AuI (space group C2/m) was studied in MS0, where its calculated minimum vertical band gap equals 1.430 eV.
the Bi1 Ca4 I1 Te2 (100) surface (space group I4/mmm) (thickness t = 15.8 Å) was studied in vdW-DF2, where its calculated minimum vertical band gap equals 1.180 eV.
the In1 Sb1 Se3 (100) surface (space group Pnma) (thickness t = 10.1 Å) was studied in HISS, where its calculated minimum vertical band gap equals 1.724 eV. When bulk In1 Sb1 Se3 (Pnma) is measured, the band gap is 0.92 eV (optical measurement).
Within DFT-PBEsol, Al1 As1 In1 P1 (space group Pmn2_1) is found to have a calculated minimum vertical band gap of 1.200 eV.